DFT results

Within revPBE, L12 Pt3Sc in Pm-3m, #221 is found to have a net spin moment of 0.00 μB per atom.

In experiments on Sb2S3 (Pnma), the electronic permittivity is 7.2 (in the basal plane, 320 K, infrared reflectance). stibnite antimony(III) sulfide in Pnma, #62 was studied in HSE06, where its ε∞ equals 8.98.

Experiment gives CsF (Fm-3m) a formation enthalpy of -553.4 kJ/mol (298.15 K, evaluated thermochemical data). NaCl-type caesium fluoride was studied in r2SCAN, where its enthalpy of formation equals -2.85 eV atom⁻¹.

body-centered orthorhombic beryllium dihydride was studied in HSEsol, where its calculated energy band gap equals 6.28 eV.

Experimentally, CdGeAs2 (I-42d) has a band gap of 0.53 eV. chalcopyrite cadmium germanium diarsenide (lattice parameters and atomic positions from r2SCAN+rVV10) was studied in LC-ωPBE, where its calculated energy band gap equals 4.66 eV.

Experimentally, CuInTe2 (I-42d) has a = 6.193, c = 12.423 Å (polycrystal, powder XRD). chalcopyrite copper indium ditelluride was studied in vdW-DF3-opt2, where its cell parameter a equals 6.240 Å and its c-axis lattice parameter equals 12.525 Å.

In the lab, SnZrNi2 (Fm-3m) shows a volume of 15.38 Å³/atom (diffraction). Within RPBE, L21 SnZrNi2 is found to have a mean atomic volume of 16.1 Å3/atom.

Within r2SCAN+D4, Al2SiO4(OH)2 in Pnma is found to have a calculated direct gap Eg^dir of 6.41 eV.

spinel Mn ferrite was studied in B3LYP, where its ε∞ equals 6.05.

In experiments on Ca4GdO(BO3)3 (Cm), a = 8.105, b = 16.032, c = 3.56 Å (295 K, powder XRD, on the paper's own axes). Ca4GdO(BO3)3 (gadolinium calcium oxoborate) in Cm, #8 was studied in r2SCAN, where its cell parameter a equals 8.073 Å, its cell parameter along the b axis equals 15.984 Å, its c-axis lattice parameter equals 3.551 Å and its β equals 101.33 degrees.

monoclinic gallium(II) telluride was studied in PBEsol (remark: the highest polar mode's), where its zone-center transverse-optic mode frequency ωTO equals 270 cm^-1.

In the lab, ThO2 (Fm-3m) shows a = 5.586 Å (fluorite type). Within AM05, cubic thorium oxide is found to have a cell parameter a of 5.566 Å.

Measurements on YbCl2 (Pbca) find a volume of 25.61 Å³/atom (diffraction). Within optB88-vdW, YbCl2 (ytterbium dichloride) in Pbca, #61 is found to have a mean atomic volume of 24.7 Å3/atom.

As measured, HfC (Fm-3m) has a formation enthalpy of -230.3 kJ/mol (B1, 298 K). rock-salt HfC in Fm-3m was studied in revPBE, where its enthalpy of formation equals -0.89 eV atom⁻¹.

As measured, MnS (Fm-3m) has an ordered moment of 4.54 μB (for Mn, at 4.2 K, by neutron diffraction). rock-salt manganese monosulfide was studied in HSE06, where its site-resolved spin magnetic moment of Mn equals 4.43 Bohr magnetons.

L21 GaMnRu2 was studied in LAK, where its enthalpy of formation equals -0.34 eV atom⁻¹.

In experiments on ScB2 (P6/mmm), the volume is 10.08 Å³/atom (diffraction). Within r2SCAN+D4, AlB2-type scandium diboride is found to have a mean atomic volume of 9.9 Å3/atom.

As measured, Cu12Sb4S13 (I-43m) has a volume of 19.00 Å³/atom (295 K, diffraction). Cu12Sb4S13 tetrahedrite was studied in PBEsol, where its mean atomic volume equals 18.2 Å3/atom.

ilmenite ferrous titanate in R-3, #148 (r2SCAN+U relaxed structure) was studied in CAM-B3LYP, where its calculated energy band gap equals 5.87 eV.

When In2Li2SiSe6 (Cc) is measured, the optical gap is 2.54 eV (at an unstated temperature). In2Li2SiSe6 in Cc, #9 (lattice parameters and atomic positions from r2SCAN+rVV10) was studied in DD-RSH-CAM with spin-orbit coupling, where its calculated direct gap Eg^dir equals 2.95 eV.

In experiments on As2O3 (P21/c), the band gap is 4.0 eV (monoclinic). claudetite (As2O3) in P21/c (on the r2SCAN+rVV10 structure) was studied in QSGW with the vertex, where its calculated direct gap Eg^dir equals 6.82 eV.

When Ag (Fm-3m) is measured, the bulk modulus is 103.8 GPa (300 K, adiabatic). Within optB88-vdW, fcc elemental silver is found to have a B0 of 97 GPa.

In the lab, Li2In2SiS6 (Cc) shows a volume of 21.87 Å³/atom (296 K, diffraction). Within vdW-DF3-opt2, Li2In2SiS6 in Cc is found to have a mean atomic volume of 21.7 Å3/atom.

1T-hafnium(IV) telluride was studied in OFR2, where its longitudinal sound velocity equals 2.47 km s⁻¹, its shear wave velocity equals 1.53 km s⁻¹ and its θD equals 153 K.